At the DFT (PBEsol) level, GeZr₂O₆ in C222 (remark: doubtful) shows a hole conductivity effective mass (directional harmonic mean) of 3.175 m0.
According to DFT (PBE), CuTlO₂ in P4/mmm (under a pressure of 12 GPa, starting symmetry P4/mmm) has a volume of 12.2 Å³/atom.
According to DFT (PBEsol), Cu₂FeSiTe₄ in Fmm2 (-0.8% (001) biaxial strain) has a total magnetic moment per atom of 0.00 Bohr magnetons per atom.
According to r2SCAN meta-GGA, LaAu in Cmcm has a near-Fermi-level density of states (DOS, window half-width ≈ 0.2 eV) of 0.667 states/eV per atom, an average Fermi velocity of 4.782 10⁵ m/s and a melting point of 1295 K. In experiments on LaAu (Cmcm), the melting point is 1598 K.
At the DFT (PBE) level, 6H-SiC in P6₃mc (-1% (10-10) biaxial strain) shows a CBM effective mass of 0.49 m0. Experiment gives unstrained SiC (6H, P63mc) an electron mass of 0.69 m_e.
According to LAK, Cu in Fm-3m (at 12 GPa) has a near-Fermi-level density of states (DOS, window half-width ≈ 0.2 eV) of 0.278 states/eV per atom, an average Fermi velocity of 11.64 10⁵ m/s, a free-carrier plasma energy averaged over all directions of 9.387 eV and a direction-averaged resistivity scaling figure of merit (ρ0λ) of 6.533 10⁻¹⁶ Ω m². As measured, Cu (Fm-3m) at ambient pressure has a plasma energy of 9.3 eV (optical constants).
At the DFT (PBEsol) level, TiSi₂C₃ in P3m1 shows a ΔHf of 0.43 eV atom⁻¹.
According to DFT (PBEsol), BaSrHf₂O₆ in Fm-3m (-3% (001) biaxial strain) has a volume of 13.5 Å³/atom.
According to MACE-MPA-0 (machine-learned potential), GaSc₂InN₄ in I4/mmm (remark: without LO-TO splitting) has a maximum zone-center phonon frequency (no LO-TO splitting) of 486 cm⁻¹.
According to DFT (PBE), H2NiSO5 in C2/c (remark: doubtful) has a hole conductivity effective mass (directional harmonic mean) of 4.517 m0.
At the r2SCAN meta-GGA level, CdMg₂Bi₂ in P-3m1 shows a near-Fermi-level density of states (DOS, window half-width ≈ 0.2 eV) of 0.199 states/eV per atom, a stiffness matrix element C11 of 58.11 GPa, a stiffness matrix element C12 of 41.13 GPa, a stiffness matrix element C13 of 25.57 GPa, a stiffness matrix element C33 of 67.59 GPa and a stiffness matrix element C44 of 1.20 GPa.
According to GW (G₀W₀@PBE), zinc-blende SiGe in F-43m has a calculated band-gap energy of 1.02 eV. When Si0.5Ge0.5 (alloy, amorphous) is measured, the optical gap is 1.43 eV (film, hydrogenated a-Si,Ge:H, about 50 at.% Ge, magnetron sputtered, Tauc plot).
At the DFT (PBEsol) level, RbCuTiN₂ in P-4m2 shows a volume of 16.4 Å³/atom.
At the SevenNet-0 (machine-learned potential) level, Ni₂PCl in P-4m2 (remark: doubtful: it relaxed to a cell whose proportions differ from the given one's by over 8%; without LO-TO splitting) shows a maximum zone-center phonon frequency (no LO-TO splitting) of 486 cm⁻¹.
According to GFN1-xTB (tight binding), B₃AlP₃As in P3m1 has a stiffness matrix element C44 of 56.29 GPa, a Poisson's ratio νH in the Hill approximation of 0.232, an estimated Vickers hardness (empirical correlation) of 11.93 GPa, a speed of sound (longitudinal, polycrystalline) of 8.336 km s⁻¹, a transverse acoustic velocity vT in polycrystalline form of 4.924 km s⁻¹ and an elastic Debye temperature θD of 666.4 K.
At the non-SCC DFTB (tight binding) level, SiO2 in Ima2 (+1.5% uniaxial strain along [100], other dimensions held) shows an elastic strain energy of 1.172 meV atom⁻¹ and a uniaxial stress σ (positive in tension) of 1.535 GPa.
At the DFT (PBEsol) level, zinc-blende ZnS in F-43m (+2.4% (001) biaxial strain) shows a CBM effective mass of 0.16 m0. In the lab, unstrained ZnS (zincblende, F-43m) shows an electron mass of 0.3 m_e (298 K).
At the PET-OMAD-S (machine-learned potential) level, ordered Hf₀.₈Zr₀.₂N in R-3m shows a minimum optical phonon frequency ω_min at the Γ point (imaginary modes negative) of 83.42 cm⁻¹.
At the PW91 level, ZrNiP in P-62m shows a calculated band-gap energy of 0.00 eV.
At the DFT-LDA level, GeSc₂Te₄ in I-4m2 (remark: without LO-TO splitting) shows a maximum zone-center phonon frequency (no LO-TO splitting) of 222 cm⁻¹.
At the GFN1-xTB (tight binding) level, HfV4C3 in P63/mmc (+2% uniaxial strain along [0001]) (remark: doubtful: it relaxed to a cell whose proportions differ from the given one's by over 8%) shows an elastic strain energy of 3.085 meV atom⁻¹ and a uniaxial stress σ (positive in tension) of 4.298 GPa.
At the PET-OMAD-S (machine-learned potential) level, In₄Ga₂Sb₃As₃ in Cm shows an arithmetic mean of the Voigt and Reuss shear moduli of 22.78 GPa and an E_Hill of 59.15 GPa.
According to r2SCAN+D3(BJ), WMo₃S₆Te₂ in Imm2 (-1.5% (010) biaxial strain) has an elastic strain energy of 7.375 meV atom⁻¹ and a direction-averaged in-plane stress σip (positive for tension) of -3.882 GPa.
According to rev-vdW-DF2, ZrS2 in Fm-3m has a volume of 20.2 Å³/atom.